Simulation summary

GW (G0W0@PBE) run on yttrium orthoniobate (space group #115), under an applied pressure of 6 GPa finished: theoretical band gap E_g = 2.84 eV; vs lab value: YNbO4 (monoclinic fergusonite, C2/c) at ambient pressure: band gap 4.55 eV (powder, UV-vis diffuse reflectance)
MACE-MPA-0 (machine-learned potential) run on Ti2TaNbCo8 (space group #160) finished: average volume per atom = 12.6 Å³ per atom
PET-OMat-S (machine-learned potential) run on Co2AgPd (space group #10) finished: lowest zone-center optical phonon frequency (negative if imaginary) = -36.35 cm-1
LDA run on Ba2ZrTiSe6 (space group #25) (remark: doubtful) finished: N(E) within ~0.2 eV of E_F = 0.127 states/eV per atom
PBEsol run on ZrTaSi2 (space group #25), fixed TiTaSi2 cell finished: average nearest-neighbor distance = 2.577 Å, average distance from the Zr site to its 12 nearest neighbors = 2.785 Å
PBEsol run on RhPt (space group #166), under biaxial strain of +1.6% in the (0001) plane, other dimensions fixed (remark: without LO-TO splitting) finished: highest Γ-point phonon frequency = 219 cm-1
PBE+D3(BJ) run on Li (space group Fm-3m) finished: N(E) within ~0.4 eV of E_F = 0.452 states/eV per atom, Hill-averaged shear modulus G_H = 6.12 GPa, isotropic Young's modulus in the Voigt–Reuss–Hill (VRH) scheme = 16.23 GPa, energy relative to the body-centred cubic (bcc) structure = -4.47 meV per atom, isotropic Poisson ratio (VRH) = 0.327; vs lab value: Li (bcc, Im-3m): shear modulus 4.3 GPa, Young's modulus 11.5 GPa, Poisson's ratio 0.36
PBE+U run on double perovskite Ba2FeMoO6 (space group Fm-3m) finished: theoretical E_CBM − E_VBM over the mesh k-points only (may exceed the true E_g, taken as 0 if below 0.1 eV) = 0.00 eV
LAK run on Nb2CN (space group P4/mmm), +2.25% shear strain between [110] and [001] finished: avg. Fermi velocity v_F = 7.679 10⁵ m/s, strain energy per atom = 2.554 meV per atom, shear component of the stress tensor = 3.102 GPa
PET-OMat-S (machine-learned potential) run on Y3Sc2AlN6 (space group #10) finished: ΔH_f = -1.57 eV/atom
PBEsol run on ZnHgBr4, 2D form finished: lowest zone-center optical phonon frequency (negative if imaginary) = 38.96 cm-1
MACE-MPA-0 (machine-learned potential) run on ThCr2Si2-type BaRu2As2 finished: ΔH_f = -0.71 eV/atom
HSE06 run on ScGaSb2 (space group #156), fixed AlGaSb2 cell finished: theoretical band gap E_g = 1.28 eV
PET-OMat-S (machine-learned potential) run on Sn2Si3C5 (space group P3m1) finished: ΔH_f = 0.32 eV/atom
PET-OMat-S (machine-learned potential) run on purple plague (gold dialuminide) (space group #225), under an applied pressure of 1.5 GPa finished: average volume per atom = 18.1 Å³ per atom; vs lab value: AuAl2 (Fm-3m) at ambient pressure: volume 18.00 Å³/atom (diffraction)
PBEsol run on SnSi5Ge6 (space group C2), -2% biaxial strain in the (010) plane (remark: doubtful: the gap is so narrow that the bands may be inverted) finished: m_e* = 0.25 m_e
PBEsol run on antifluorite dilithium selenide, ε_biax = +1.5% in the (110) plane finished: average volume per atom = 17.9 Å³ per atom; vs lab value: unstrained Li2Se (Fm-3m): volume 18.05 Å³/atom (diffraction)
LDA run on alpha-stannous selenide (space group #62), shear strain of +0.75% between the [001] and [100] directions finished: m_e* = 0.14 m_e
PBE+D3(BJ) run on wurtzite AlN (space group P63mc), -2.4% uniaxial strain along [11-20] finished: harmonic average of the effective mass of holes over crystal directions = 0.689 m_e, strain energy per atom = 6.067 meV per atom, σ (uniaxial, tension positive) = -7.901 GPa
PET-MAD-S 1.6 (machine-learned potential) run on Ti3Mo3Si4 (space group Amm2) finished: average volume per atom = 14.6 Å³ per atom
PBEsol run on LuGaO3 (space group P63/mmc), -0.5% biaxial strain in the (0001) plane finished: strain component in the direction normal to (0001) = 0.584 %
LDA run on zirconium disulphide (space group #164), under an applied pressure of 3 GPa finished: second-order elastic constant C44 = 25.09 GPa, isotropic Poisson ratio (VRH) = 0.238
rev-vdW-DF2 run on NbPt2Se6 (space group #164) finished: average volume per atom = 21.6 Å³ per atom
PBEsol run on W2SiN (space group #123), fixed Nb2SiN cell finished: N(E) within ~0.2 eV of E_F = 0.890 states/eV per atom, avg. Fermi velocity v_F = 3.824 10⁵ m/s
GFN1-xTB (tight binding) run on Al3P2As (space group #44) (remark: without LO-TO splitting) finished: highest Γ-point phonon frequency = 402 cm-1
PW91 run on YLiSi (space group #189) (remark: doubtful: it includes the strain energy of another functional's geometry) finished: ΔH_f = -0.63 eV/atom
PBEsol run on tungsten monophosphide (space group #194) finished: average volume per atom = 17.5 Å³ per atom; vs lab value: WP (Pnma): volume 14.39 Å³/atom (diffraction)
PBE run on TiSO5 (space group #62), ε_biax = +0.8% in the (100) plane finished: theoretical lowest direct bandgap = 2.151 eV
PBE0@PBE run on WMoS4, sheet, -0.5% biaxial strain in its plane finished: theoretical lowest direct bandgap = 3.058 eV
PBEsol run on HfSn2SiO8 (space group #35), -2.25% uniaxial strain parallel to [010] finished: m_e* = 0.32 m_e
r2SCAN run on TaNbAl6 (space group #12) finished: shortest Ta nearest-neighbour distance = 2.712 Å, largest Ta–ligand distance in the first coordination shell = 2.866 Å
r2SCAN run on Pb2TiSnO6 (space group #123) (remark: doubtful) finished: m_e* = 0.79 m_e